Simulation summary

When a (110)-oriented surface of MoSi2-type CuZr2 (6.8 Å film) is calculated with EAM (force field), the specific surface energy is 1.27 J/m^2.
We ran r2SCAN meta-GGA on a (001)-oriented surface of BNZr2 [Cmcm, #63] (12.7 Å film) and found that its E_vac − EF is 3.20 eV.
We ran PET-OMAD-S (machine-learned potential) on GePb2Si7 [Cm, #8] and found that its formation energy from the elements is 0.21 eV per atom.
When a nanosheet of S4Se2Sn3 [R3, #146] (2 layers) is calculated with HSE06+D3, the cleaving energy is 0.22 J/m^2.
We ran HSE06 hybrid DFT on NbCrTe5 [P21/m] and found that its net magnetization is 0.42 Bohr magnetons per atom.
When Bi3S4 [R-3m] is calculated with HISS, the electronic DOS in a window of about ±0.4 eV centered on the Fermi energy is 0.284 states/eV per atom.
When rhenium incorporated on the strontium sublattice in strontium tin oxide (SrSnO3) [Imma, #74] (1 in 8) is calculated with optB88-vdW (remark: doubtful: it includes the strain energy of another functional's geometry), the substitution energy E_sub is 8.83 eV.
When a (110)-oriented surface of InPd2RhSn2Y3 [Amm2, #38] (5.3 Å film) is calculated with HSE06 hybrid DFT, the E_vac − EF is 3.59 eV.
When BaSiF6 [Fm-3m] is calculated with r2SCAN-L (remark: doubtful: it includes the strain energy of another functional's geometry), the formation energy from the elements is -3.54 eV per atom. Experimentally, BaSiF6 (R-3m) has a formation enthalpy of -2952 kJ/mol (standard-value table reproduced from Lange's Handbook).
When the (10-10) surface of Ti3Nb3GeSi2 [P-62m] (5.9 Å film) is calculated with HSE06 hybrid DFT, the E_vac − EF is 3.92 eV.
When iridium incorporated on the ruthenium sublattice in O6Ru2Zn [P42/mnm, #136] (1 in 8) is calculated with r2SCAN meta-GGA (remark: doubtful: the average over energy may be far from the value at the Fermi level itself, and can even change the other way), the electronic DOS in a window of about ±0.4 eV centered on the Fermi energy is 0.558 states/eV per atom.
When antimony incorporated on the silicon sublattice in AlMn2Si [P4/mmm, #123] (1 in 8) is calculated with DFT (PBEsol), the electronic DOS in a window of about ±0.4 eV centered on the Fermi energy is 0.939 states/eV per atom, the spin polarisation in the vicinity of the Fermi level is -59.24 %, the net spin magnetisation per cell is 19.17 Bohr magnetons and the highest spin moment of any atom is 1.286 Bohr magnetons.
When Ca3ClN7Ta3W [R3m, #160] (far pair) is calculated with HSE06 hybrid DFT, the electronic DOS in a window of about ±0.4 eV centered on the Fermi energy is 0.193 states/eV per atom.
We ran DFT (PBEsol) on the (100) surface of Sc2Cu2In [P4/mbm] (14.3 Å film) and found that its computed energy gap is 0.00 eV.
We ran MACE-MPA-0 (machine-learned potential) on AlCaPtSr [R3m, #160] and found that its modulus of rigidity (Hill average) is 11.64 GPa, its Hill-averaged Young's modulus is 30.54 GPa, its single-crystal elastic constant C11 is 54.39 GPa, its single-crystal elastic constant C12 is 30.55 GPa, its single-crystal elastic constant C13 is 15.30 GPa and its single-crystal elastic constant C33 is 30.50 GPa.
We ran r2SCAN+D3(BJ) on a neutral V interstitial in VNi2Te3 [P21/m] (24-atom cell) and found that its electronic DOS in a window of about ±0.4 eV centered on the Fermi energy is 0.631 states/eV per atom, its spin polarisation in the vicinity of the Fermi level is 43.20 %, its net spin magnetisation per cell is 3.824 Bohr magnetons and its highest spin moment of any atom is 1.979 Bohr magnetons.
We ran r2SCAN+SOC on the (001) surface of CaZnSn [Pnma] (4.0 Å film) and found that its computed lowest direct bandgap is 0.619 eV.
When a neutral B interstitial in Ba2Pt3ZnSi4 [P-4m2] (30-atom cell, from the pure elements) is calculated with DFT-LDA (remark: doubtful: it includes the strain energy of another functional's geometry), the defect formation energy is 0.88 eV.
When the (001) surface of rutile HfO2 [P42/mnm] (6.4 Å film) is calculated with DFT (PBEsol), the EA is 2.25 eV. In the lab, HfO2 (phase not stated) shows an electron affinity of 2.5 eV.
We ran HISS+SOC on the (100) surface of Cu2InAlTe4 [I-4] (15.2 Å film) and found that its computed lowest direct bandgap is 1.868 eV.
When zinc incorporated on the aluminum sublattice (10-fold site) in Al8ScV4 [I4/mmm, #139] (1 in 16) is calculated with PET-OMat-S (machine-learned potential), the substitution energy E_sub is 0.57 eV.
We ran DFT (PBEsol) on Au2OSr4 [I4/mmm, #139] and found that its volume is 27.8 Å^3/atom.
When AlPd4Ti3 [Pmma, #51] is calculated with DFT (PBEsol), the electronic DOS in a window of about ±0.4 eV centered on the Fermi energy is 0.994 states/eV per atom, the spin polarisation in the vicinity of the Fermi level is 2.77 % and the highest spin moment of any atom is 0.354 Bohr magnetons.
When CuPt3 [P4/mmm, #123] is calculated with HSE06 hybrid DFT, the electronic DOS in a window of about ±0.2 eV centered on the Fermi energy is 0.974 states/eV per atom and the mean Fermi velocity ⟨vF⟩ is 4.555 10⁵ m/s.
When AuPSr [Pmmm, #47] is calculated with HSE06 hybrid DFT, the electronic DOS in a window of about ±0.4 eV centered on the Fermi energy is 0.172 states/eV per atom.
We ran DFT (PBEsol) on a (100)-oriented surface of AuBr7Cs2 [I4/mmm, #139] (8.0 Å film) and found that its ionization potential is 6.33 eV.
When a neutral hafnium antisite on the vanadium site (site 1 of 2) in C4HfV3 [R-3m, #166] (32-atom cell, from the pure elements) is calculated with SevenNet-0 (machine-learned potential), the defect formation energy is -0.19 eV.
When In4AsP3S4 [Cm] is calculated with r2SCAN meta-GGA, the volume is 21.1 Å^3/atom.
When Ti substituting for Sc in RbScO2 [I-42d] (1 in 8) is calculated with HSE06 hybrid DFT, the computed largest energy gap near the Fermi level is 3.484 eV, the computed gap between the highest occupied and lowest unoccupied levels is 1.518 eV, the net spin magnetisation per cell is 1 Bohr magnetons and the highest spin moment of any atom is 0.594 Bohr magnetons.
When barium incorporated on the strontium sublattice in O5SrTiV [C2/c, #15] (1 in 4) is calculated with r2SCAN+D3(BJ)-ATM (remark: doubtful: the cells may differ in a second way, such as a distortion that only some of them made, so their differences needn't come from the stated change), the electronic DOS in a window of about ±0.4 eV centered on the Fermi energy is 0.182 states/eV per atom, the spin polarisation in the vicinity of the Fermi level is 92.73 % and the highest spin moment of any atom is 1.028 Bohr magnetons.
We ran BEEF-vdW on a bismuth substitutional in aluminium (Al) [I4/mmm, #139] (1 in 36) and found that its substitution energy E_sub is 1.85 eV.
When Zn substituting for Bi in skippenite (Bi2Se2Te) [R-3m] (1 in 14) is calculated with N12, the computed largest energy gap near the Fermi level is 0.890 eV and the computed gap between the highest occupied and lowest unoccupied levels is 0.000 eV. When undoped Bi2Se2Te (alloy, R-3m) is measured, the band gap is 0.25 eV (ARPES at 10-80 K).